We ran HSE06 on Fe5SiAs [P4/mmm, tetragonal] (under biaxial strain of -3% in the (001) plane, other dimensions fixed) and found that its calculated band gap is 0.00 eV.

We ran SevenNet-l3i5 (machine-learned potential) on Ta2W2Mo [I4mm, tetragonal] (+3% [100] uniaxial strain, lateral dimensions fixed) (remark: without LO-TO splitting) and found that its top optical phonon is 191 cm-1.

When Ir4PtAl5 [P4/mmm, tetragonal] is calculated with PET-MAD-S 1.6 (machine-learned potential) (remark: doubtful: it relaxed to a cell whose proportions differ from the given one's by over 8%), the volume is 13.7 Å³/atom.

We ran MS2 on BeSO4 [I-4] and found that its volume is 11.7 Å³/atom. Experimentally, BeSO4 (I-4) has a volume of 11.59 Å³/atom (diffraction).

We ran HSE06 on Ir4Ga3Al [P4/mmm] and found that its volume is 13.7 Å³/atom.

We ran r2SCAN on FeCo2PdN [P4/mmm, tetragonal] ([110]–[001] shear strain: +2.25%) and found that its density of states within about 0.2 eV of the Fermi level is 0.570 states/eV per atom, its spin polarisation near the Fermi level is -75.01 %, its largest spin moment on one atom is 2.938 μB, its energy relative to the unstrained cell is 1.408 meV/atom and its shear stress is 1.810 GPa.

When Rb2CaMgF6 [Fm-3m, cubic] is calculated with rev-vdW-DF2, the volume is 15.8 Å³/atom.

We ran B1WC on LiAuH2 [R-3m, rhombohedral] and found that its calculated smallest direct gap is 1.299 eV.

We ran PBEsol on Pb3SnO [Pm-3m] (on the lattice of Ca3SnO) and found that its density of states within about 0.2 eV of the Fermi level is 0.214 states/eV per atom.

When AgTlSe [Pnma, orthorhombic] (ε_biax = -1.6% in the (010) plane) is calculated with PBEsol, the energy relative to the unstrained cell is 1.972 meV/atom and the mean in-plane stress, positive in tension is -0.854 GPa.

When TlAs [P4/nmm, tetragonal] is calculated with rev-vdW-DF2, the mean Fermi velocity is 5.943 10⁵ m/s.

When VRh2Ni [P4/mmm, tetragonal] (keeping the TiRh2Ni lattice) is calculated with r2SCAN (remark: doubtful), the net moment is 0.16 μB/atom.